Computed values

## monoclinic Te₄O₄SeS₃ (space group Cm, #8)
HSE06+D3 results
V/N: 20.1 Å³ per atom

## triclinic RbSeO₄F (space group P1̄, #2)
GGA-PBEsol results
V/N: 17.4 Å³ per atom

## orthorhombic IrPb (space group Cmcm, #63)
GGA-PBEsol results
V/N: 20.6 Å³ per atom
experiment: IrPb (P63/mmc): volume = 19.21 Å³/atom (diffraction)

## hexagonal TaAl (space group P6₃/mmc, #194)
PET-MAD-S 1.6 (machine-learned potential) results
V/N: 16.7 Å³ per atom

## monoclinic MgCdZn₂S₄ (space group Cm, #8)
GGA-PBEsol results
V/N: 21.4 Å³ per atom

## tetragonal Zr₄Nb₄Ni (space group I4/mmm, #139)
HSE results
V/N: 19.2 Å³ per atom

## rhombohedral SrLaTeSe (space group R3m, #160)
r²SCAN results
V/N: 32.4 Å³ per atom

## Cu3Au-type PtCu₃
PET-MAD-S 1.6 (machine-learned potential) results
V/N: 12.5 Å³ per atom